{"compound": "AlAs3Ga2", "space_group": "Cm", "method": "AM05", "direction-averaged hole mass m_h (harmonic mean) [mₑ]": 0.086}
{"compound": "Ta2W", "space_group": "P-3m1", "method": "PBE", "near-Fermi-level density of states (DOS, window half-width ≈ 0.2 eV) [states/eV per atom]": 1.104}
{"compound": "Cs2HgO2", "space_group": "I4/mmm", "system": "under biaxial strain of -2% in the (001) plane", "method": "PET-MAD-S 1.6 (machine-learned potential)", "mean atomic volume [Å3/atom]": 27.8, "observed": "unstrained Cs2HgO2 (I4/mmm): volume = 27.46 Å³/atom (diffraction)"}
{"compound": "CCrNTi", "space_group": "Pmmm", "system": "+1.5% [010]/[001] shear strain", "method": "LDA", "near-Fermi-level density of states (DOS, window half-width ≈ 0.4 eV) [states/eV per atom]": 0.368, "largest single-site spin moment (m_max) [Bohr magnetons]": 1.841}
{"compound": "W2TaGeSi5", "space_group": "Cm", "method": "MACE-MPA-0 (machine-learned potential)", "remark": "without LO-TO splitting", "highest Γ-point phonon frequency [1/cm]": 372}
{"compound": "In3NP2", "space_group": "P3m1", "method": "PBE", "frequency of the lowest Γ-point optical mode (negative values denote imaginary frequencies) [1/cm]": 43.79}
{"compound": "Pb3Sn", "space_group": "C2/m", "method": "WC", "N(E_F) [states/eV per atom]": 0.515}
{"compound": "h-BN", "system": "+2% strain applied along the [11-20] axis", "method": "GFN1-xTB (tight binding)", "frequency of the lowest Γ-point optical mode (negative values denote imaginary frequencies) [1/cm]": 18.47}
{"compound": "CdEuP2Zn", "space_group": "P3m1", "method": "LDA", "remark": "doubtful", "near-Fermi-level density of states (DOS, window half-width ≈ 0.2 eV) [states/eV per atom]": 0.029, "spin polarisation in the vicinity of the Fermi level [%]": 89.03}
{"compound": "As3Ga2In4Sb3", "space_group": "Amm2", "system": "under 1.5 GPa pressure", "method": "PBEsol", "lattice parameter a [Å]": 16.18, "unit-cell parameter b [Å]": 5.555, "c-axis length [Å]": 6.206, "ρ [g/cm^3]": 7.076, "mean nearest-neighbour distance [Å]": 2.730, "distance from antimony to the closest atom in its first coordination shell [Å]": 2.702}
{"compound": "B1 CNb", "method": "revPBE", "near-Fermi-level density of states (DOS, window half-width ≈ 0.2 eV) [states/eV per atom]": 0.375, "Fermi velocity averaged over the Fermi surface [10⁵ m/s]": 7.963}
{"compound": "Ba3O7Sn2", "space_group": "I4/mmm", "method": "MACE-MPA-0 (machine-learned potential)", "mean atomic volume [Å3/atom]": 16.0}
{"compound": "C3GePb4", "space_group": "P-4m2", "system": "under 2 GPa pressure", "method": "PBE", "remark": "doubtful", "near-Fermi-level density of states (DOS, window half-width ≈ 0.2 eV) [states/eV per atom]": 0.160}
{"compound": "N4NbTaTi2", "space_group": "P2/m", "method": "PBE", "lattice parameter a [Å]": 5.303, "unit-cell parameter b [Å]": 3.055, "c-axis length [Å]": 5.341, "ρ [g/cm^3]": 8.654, "mean nearest-neighbour distance [Å]": 2.148, "lattice angle β of the conventional cell [deg]": 109.3}
{"compound": "LiPb", "space_group": "Fd-3m", "method": "PBE", "remark": "doubtful", "Fermi velocity averaged over the Fermi surface [10⁵ m/s]": 6.274}
{"compound": "NTa2", "space_group": "P-31m", "method": "LDA", "calculated energy band gap [eV]": 0.00, "observed": "NTa2 (hexagonal, P63/mmc): band gap = 0 eV (metallic, no gap)"}
{"compound": "GeO4W", "space_group": "I-4m2", "method": "HSE06", "calculated energy band gap [eV]": 0.00}
{"compound": "A15 GaMo3", "space_group": "Pm-3n", "method": "SCAN", "near-Fermi-level density of states (DOS, window half-width ≈ 0.2 eV) [states/eV per atom]": 0.438}
{"compound": "CsCdCrF6", "space_group": "Imma", "method": "PBE+U", "net spin moment [μB per atom]": 0.00}
{"compound": "InN2Ti", "space_group": "P4/mmm", "system": "in the HfTiN2 lattice", "method": "PET-OMat-S (machine-learned potential)", "G_H [GPa]": 95.84, "E_Hill [GPa]": 256.1, "C11 [GPa]": 390.7, "C12 [GPa]": 188.9, "C13 [GPa]": 191.1, "C33 [GPa]": 420.6}
{"compound": "Mg4S2SeTe", "space_group": "P3m1", "method": "PET-MAD-S 1.6 (machine-learned potential)", "formation enthalpy [eV/atom]": -1.44}
{"compound": "MgZnO2", "space_group": "P3m1", "system": "+2% uniaxial strain along [0001]", "method": "HSE06@PBE", "calculated energy band gap [eV]": 3.34, "observed": "MgZnO2 (alloy, P63mc): band gap = 4.5 eV (film)"}
{"compound": "FeLi3Ni2O6", "space_group": "C2/m", "method": "PBE+U", "largest single-site spin moment (m_max) [Bohr magnetons]": 4.220}
{"compound": "GeSiTi2", "space_group": "Pmma", "system": "under biaxial strain of +1.5% in the (100) plane", "method": "PBEsol", "mean atomic volume [Å3/atom]": 17.2}